Crystal	Space group	System	Functional	Result	experimental value
AlFe2Zn	P4/mmm, No. 123	neutral Zn-on-Fe antisite defect, 32-atom supercell	r²SCAN+rVV10	average DOS within approximately ±0.4 eV of the Fermi level 0.512 states/eV per atom; spin polarisation near the Fermi level -34.27 %; maximum site-projected spin moment 2.696 μB	-
AlGaIn4N6	R3, No. 146	neutral interstitial Cu, 24-atom supercell	HSE06	calculated largest energy gap near the Fermi level 1.083 eV; calculated energy of the lowest unoccupied state relative to the highest occupied state 0.000 eV	-
Mg3Cd3SSe5	Cm	-	PBEsol+D3(BJ)	directionally averaged hole effective mass (harmonic mean) 0.405 m0; energy relative to the composition-weighted average of Cd6SSe5 and Mg6SSe5 in their P31m forms 5.484 meV atom⁻¹	-
HgPb3Te4	Pm-3m, No. 221	-	MS2	enthalpy of formation -0.3 eV/atom	-
Mg3N2	P63/mmc, No. 194	(10-10) surface, 12.0 Å thick	HSE12	conduction band minimum below the vacuum level 2.5 eV	-
RuIr2Co	Cm	(010) surface, 5.4 Å film	PET-OMat-S (machine-learned potential)	surface formation energy 2.8 J/m^2	-
As5BGa2In2	Cm, No. 8	(010) surface, 7.9 Å thick	HSEsol	E_vac − E_VBM 5.3 eV	-
Ga4PtRu3	R-3m, No. 166	(10-10) surface, 4.9 Å thick	HSE06	work function φ 4.8 eV	-
Pt12VZn3	P4/mmm, No. 123	Ni-for-Pt substitution (site 2 of 5), 4.17% Ni substitution	N12	average DOS within approximately ±0.4 eV of the Fermi level 0.845 states/eV per atom	-
scheelite O4ScV	-	Nb-for-Sc substitution, 1 out of 8	PBEsol+U	total spin magnetic moment of the cell 1.999 μB; maximum site-projected spin moment 0.982 μB	-
BaSn2Te3	P-1, No. 2	(010) surface, 14.0 Å thick	LDA	E_vac − E_VBM 5.5 eV	-
NRhZr3	Cmcm, No. 63	-	r²SCAN+SOC	average DOS within approximately ±0.2 eV of the Fermi level 0.541 states/eV per atom	-
Nb8Ru	I4/mmm, No. 139	(101) surface, 12.3 Å thick	HSE06	average DOS within approximately ±0.2 eV of the Fermi level 0.738 states/eV per atom	-
Al5CoIr4	P4/mmm, No. 123	Fe-for-Co substitution, 1 out of 4	PBEsol	ΔE_sub 0.2 eV	-
B14Nb13Pt	C2, No. 5	-	r2SCAN	average DOS within approximately ±0.4 eV of the Fermi level 0.297 states/eV per atom	-
1T-S2V	-	Sb-for-S substitution, 1 out of 18	r²SCAN+D3(BJ)	average DOS within approximately ±0.4 eV of the Fermi level 0.493 states/eV per atom; spin polarisation near the Fermi level 46.66 %; maximum site-projected spin moment 1.348 μB	-
ordered WS0.25Te1.75	Cm, No. 8	Sb-for-Te substitution (site 2 of 7), 1 out of 14	rVV10	ΔE_sub 1.0 eV	-
Br5Cs2Ni	I4mm, No. 107	(100) surface, 7.5 Å thick	HSE06	conduction band minimum below the vacuum level 5.6 eV	-
AlNi3Ta2	P63/mmc, No. 194	(10-10) surface, 8.4 Å thick	r2SCAN	average DOS within approximately ±0.2 eV of the Fermi level 1.244 states/eV per atom	-
InSnSr2	P21/m, No. 11	(100) surface, 18.7 Å thick	PBEsol	calculated band gap Eg 0.0 eV	-
Cs2O4U	I4/mmm, No. 139	(100) surface, 6.5 Å thick	HSE06	calculated band gap Eg 2.4 eV	-
Al2Ca3Si2	Immm, No. 71	-	PET-OMat-S (machine-learned potential)	V/N 25 Å³ per atom	volume = 23.85 Å³/atom (diffraction)
NbSi6Ti2	C222, No. 21	-	HSE06	average DOS within approximately ±0.2 eV of the Fermi level 0.238 states/eV per atom	-
GaGeV4	P4/mmm, No. 123	(110) surface, 8.9 Å thick	r2SCAN	surface formation energy 1.8 J/m^2	-